Simulation summary

KCsClI (space group P4/mmm, No. 123), at 0.5 gigapascals | WC | electron band mass 0.40 mₑ
strontium iron oxide (Sr₃Fe₂O₅) (space group Immm, No. 71), +1% (001) biaxial strain, out-of-plane dimension fixed | DFT (PBEsol) (remark: doubtful) | strain energy 2.345 meV atom⁻¹
InGaSeS (space group P3m1), at 4 GPa | PBE+D3(BJ) | (V − V0)/V0 -9.031 %
Al₃As₂Sb (space group I4̄m2, No. 119) | PBE+D3 | E_f -0.34 eV/atom
α-manganese monosulfide (space group Fm3̄m, No. 225) | WC (remark: not the ground state) | cell volume per atom 15.4 A^3/atom; vs experiment: volume 17.82 Å³/atom (diffraction)
tin silicide (Sn₃Si₅) (space group P4̄3m, No. 215), +2.4% strain applied along the [111] axis | GW (G₀W₀@PBEsol) | calculated E_gap 0.64 eV
Li₆NBr₃ (space group I4/m, No. 87), input geometry with Cm symmetry | DFT (PBE) | E_f -1.13 eV/atom
AlPSe3 (space group R-3), on the lattice of FePSe3 | vdW-DF-cx | DOS near EF (about ±0.2 eV) 0.306 states/eV per atom